First-principles data

With LDA, we obtain for D03 AlCu3 (+1% biaxial strain in the (111) plane) a volume of 11.6 Å³ per atom.
With HSE06, we obtain for Ti3Pt in Pm-3n (at 1.5 GPa) a volume of 15.6 Å³ per atom. Measurements on Ti3Pt (Pm-3n) at ambient pressure find a volume of 15.91 Å³/atom (diffraction).
With r²SCAN+rVV10, we obtain for rhombohedral Sn2CdPb2S5 in R-3m, no. 166 (+1.5% biaxial strain in the (0001) plane) a volume of 24.5 Å³ per atom.
With r²SCAN, we obtain for SnSi7 in I-42m a volume of 21.6 Å³ per atom.